DFT results

According to PBEsol, Pd$_{3}$Ni$_{2}$AgIn$_{2}$ in R3m has a volume per atom of 15.0 Å3/atom.
At the PBEsol level, ScCo$_{2}$Ga$_{4}$ in I4/mmm (at 8 gigapascals) shows a volume per atom of 13.2 Å3/atom.
At the SevenNet-0 (machine-learned potential) level, Mg4AlGaO7 in P63/mmc shows a volume per atom of 11.3 Å3/atom.
Experimentally, HfW2 (Fd-3m) has a volume of 18.16 Å³/atom (diffraction). According to PET-OMAD-S (machine-learned potential), C15 HfW$_{2}$ has a volume per atom of 17.9 Å3/atom.
At the PET-OMat-S (machine-learned potential) level, TiNb$_{5}$Si$_{3}$ in R3 shows a volume per atom of 17.7 Å3/atom.
Experimentally, NbSe2 (P-6m2) has a volume of 21.56 Å³/atom (diffraction). According to vdW-DF2, niobium diselenide in P6$_{3}$mc has a volume per atom of 25.1 Å3/atom.
Experimentally, PbSnO3 (Fd-3m) at ambient pressure has a volume of 15.39 Å³/atom (diffraction). According to PET-OMAD-S (machine-learned potential), pyrochlore lead metastannate (at 6 gigapascals) has a volume per atom of 14.3 Å3/atom.
According to PBEsol, NaRhBr$_{6}$ in R$\bar{3}$ has a volume per atom of 26.4 Å3/atom.
In the lab, Bi (R-3m) shows a volume of 35.39 Å³/atom (diffraction). At the PBEsol level, rhombohedral bismuth in R$\bar{3}$m shows a volume per atom of 34.4 Å3/atom.
At the MEAM (force field) level, CoPd in R$\bar{3}$m (at 3 gigapascals) shows a volume per atom of 13.0 Å3/atom.
At the PET-OMat-S (machine-learned potential) level, uranium dialuminide in Fd$\bar{3}$m (uniaxial [001] strain of +0.8%) shows a volume per atom of 19.3 Å3/atom.
According to Hartree-Fock, CdHg3Zn4Se8 in P3m1 (-0.8% biaxial strain in the (10-10) plane) has a volume per atom of 28.0 Å3/atom.